formula, symmetry, system, functional, result, lab value
Ni2AgGe, Fm-3m, -, r2SCAN, atomic volume 13 Å³/atom, -
GaBNSb, P3m1, [112̄0]–[11̄00] shear strain: +1.8%, PBEsol, average nearest-neighbor distance 1.853 Å; minimum distance from B to its nearest neighbors 1.555 Å; longest B–neighbour distance in the first coordination sphere 1.555 Å, -
Au₄In₂Pd₃Sb₃, P3m1, -, vdW-DF, DOS within ~0.4 eV of EF 0.435 states/eV per atom, -
Ni₂Ga, P6₃/mmc, -, PBEsol, atomic volume 11 Å³/atom, -
α-Ta₂C, P3̄m1, "(0001) in-plane biaxial strain of +2%, no out-of-plane cell relaxation", PBE, DOS within ~0.2 eV of EF 0.253 states/eV per atom; mean Fermi velocity ⟨vF⟩ 4.247 10⁵ m/s; E(ε) − E(0) 20.69 meV/atom; average in-plane stress (tensile positive) 11.46 GPa, -
W₃Mo₂, Fmmm, "(001) biaxial strain, ε = -1%", PBE, atomic volume 16 Å³/atom, -
GeSnS2Se2, -, "sheet, +2.4% uniaxial strain along a shortest lattice vector", r2SCAN, calculated smallest valence-to-conduction band gap at the same k-point 0.951 eV, -
CoSi₂, I4/mmm, -, PBEsol, atomic volume 12 Å³/atom, CoSi2 (Fm-3m): volume = 12.87 Å³/atom (diffraction)